First-principles data

Task: estimate the HSE06+BSE result for H₂CdF₄ (C2/m).
Answer: binding energy of the lowest direct exciton 1.179 eV and refractive index at 589 nm with excitons 1.521

Task: estimate the r²SCAN result for TaP (I4₁md).
Answer: calculated band gap 0.00 eV
In experiments on it, the band gap is 0 eV (metallic, no gap).